[rVV10] orthorhombic AgC4N3 (#46), B atom occupying a N lattice site (site 2 of 2), 16.7% B-doped: calculated maximum bandgap in the neighbourhood of the Fermi energy = 1.821 eV, calculated E_gap (HOMO-LUMO) = 1.028 eV
[PBE0-1/3] tetragonal iron vanadium oxide FeVO4 (#119): calculated maximum bandgap in the neighbourhood of the Fermi energy = 5.649 eV, calculated E_gap (HOMO-LUMO) = 5.649 eV, maximum local spin moment = 4.062 Bohr magnetons; vs experiment: FeVO4 (P-1): ordered moment = 4.51 μB (for Fe, the largest of three sites, along the ellipse's major axis, at 2 K, by neutron diffraction); FeVO4 (phase I, P-1): band gap = 2.1 eV
[B1WC] K2NiF4-type Ca2SiO4: calculated maximum bandgap in the neighbourhood of the Fermi energy = 5.830 eV, calculated E_gap (HOMO-LUMO) = 5.830 eV
[DFT-HSE06] orthorhombic magnesium boride MgB4 (#62), Co atom occupying a B lattice site (4-fold site), 1-in-32 replacement: calculated maximum bandgap in the neighbourhood of the Fermi energy = 0.647 eV, calculated E_gap (HOMO-LUMO) = 0.647 eV
[r²SCAN+D3(BJ)-ATM] trigonal Ge11Si (#157): calculated maximum bandgap in the neighbourhood of the Fermi energy = 0.212 eV, calculated E_gap (HOMO-LUMO) = 0.212 eV
[GW (G₀W₀@r²SCAN)] CaBiO2I (I4mm), In substituting for Ca, 1 in 5: calculated maximum bandgap in the neighbourhood of the Fermi energy = 1.679 eV, calculated E_gap (HOMO-LUMO) = 1.170 eV
[DD-r²SCANH] Ti3SiO8 (Pm), neutral O vacancy (site 4 of 8), 24-atom cell: calculated maximum bandgap in the neighbourhood of the Fermi energy = 3.464 eV, calculated E_gap (HOMO-LUMO) = 2.510 eV, cell spin magnetic moment = 2 Bohr magnetons, maximum local spin moment = 0.679 Bohr magnetons
[DFT-HSE06] orthorhombic La2OS2 (#72), Se atom occupying an O lattice site, 1-in-6 replacement: calculated maximum bandgap in the neighbourhood of the Fermi energy = 1.723 eV, calculated E_gap (HOMO-LUMO) = 1.723 eV
[DFT-HSE06] KTbS2 (R-3m), Sr substituting for Tb, 1 in 7 (remark: doubtful): calculated maximum bandgap in the neighbourhood of the Fermi energy = 3.127 eV
[DFT-r2SCAN] cubic Ge3P4 (#215): calculated maximum bandgap in the neighbourhood of the Fermi energy = 0.405 eV, calculated E_gap (HOMO-LUMO) = 0.405 eV
[DD-RSH-CAM] ilmenite NiTiO3 (R-3), Bi substituting for Ti, 1 in 8 (remark: not the ground state): calculated maximum bandgap in the neighbourhood of the Fermi energy = 1.869 eV, calculated E_gap (HOMO-LUMO) = 1.582 eV, cell spin magnetic moment = 15 Bohr magnetons, maximum local spin moment = 1.836 Bohr magnetons
[DFT-HSE06] hexagonal YTlSSe (#186), P atom occupying a S lattice site, 1-in-8 replacement (remark: doubtful: the run may have ended in a false, metastable or unconverged electronic or spin state): calculated maximum bandgap in the neighbourhood of the Fermi energy = 1.646 eV, calculated E_gap (HOMO-LUMO) = 0.000 eV, cell spin magnetic moment = 0.500 Bohr magnetons, maximum local spin moment = 0.126 Bohr magnetons
[DFT-PBEsol] trigonal Al2BP2As (#156), Sb atom occupying a P lattice site (next to 1 B), 1-in-18 replacement: calculated maximum bandgap in the neighbourhood of the Fermi energy = 0.700 eV, calculated E_gap (HOMO-LUMO) = 0.700 eV
[DFT-r2SCAN] AuAlS2 (C2/c), Hg substituting for Al, 12.5% Hg: calculated maximum bandgap in the neighbourhood of the Fermi energy = 1.061 eV, calculated E_gap (HOMO-LUMO) = 0.000 eV
[RS-DDH] ceria (CeO2): calculated maximum bandgap in the neighbourhood of the Fermi energy = 3.557 eV, calculated E_gap (HOMO-LUMO) = 3.557 eV; vs experiment: band gap = 3.2 eV (approximate value)
[DD-PBE0] LiSc2NbO6 (R3), Pb substituting for Li, 1 in 4: calculated maximum bandgap in the neighbourhood of the Fermi energy = 2.338 eV, calculated E_gap (HOMO-LUMO) = 2.104 eV, cell spin magnetic moment = 1 Bohr magnetons, maximum local spin moment = 0.453 Bohr magnetons